Calculated properties

1. Bi2Sb2S3Te3 [No. 8], Ge substitutional on Bi (Ge(Bi)) (next to 6 S), 1-in-6 replacement: PBE+D3(BJ) lattice constant a 7.086 angstrom, cell length b 4.116 angstrom, c 19.11 angstrom, mean dopant-site bond length (CN = 6) 2.830 angstrom, ΔV/V (per-atom volumes) -1.724 %
2. ZrN [No. 194], neutral Zr monovacancy (V(Zr)), supercell of 36 atoms, under zirconium-rich conditions: PBE E_form 4.05 eV
3. beta-CuGaO2: PBEsol formation enthalpy -1.21 eV atom⁻¹
4. Bi2Te2Se [No. 166], 2D sheet, number of layers: 1: PBE+D4 calculated energy band gap 0.91 eV [experimental value: bulk Bi2Te2Se (kawazulite, rhombohedral tetradymite-type, R-3m): band gap = 0.3 eV (single crystal, 295 K, infrared reflectance with Kramers-Kronig analysis)]
5. TeSe [No. 5], neutral Te monovacancy (V(Te)) (site 2 of 2), 36-site supercell: HSEsol calculated largest gap near EF 0.985 eV, calculated E_LUMO − E_HOMO 0.985 eV [experimental value: undoped Se0.5Te0.5 (alloy, P3121): optical gap = 0.75 eV (approximate, nominal composition, optical absorption)]
6. CsKTl2O2 [No. 2]: vdW-DF2 electron band mass 0.44 m_0
7. InBi [P4/nmm], Sn substituting for Bi, 25% Sn: LDA DOS within ~0.4 eV of EF 0.435 states/eV per atom
8. ordered Zr0.5Ti0.5Ta6 [No. 148]: vdW-DF-cx mean atomic volume 17.9 Å³/atom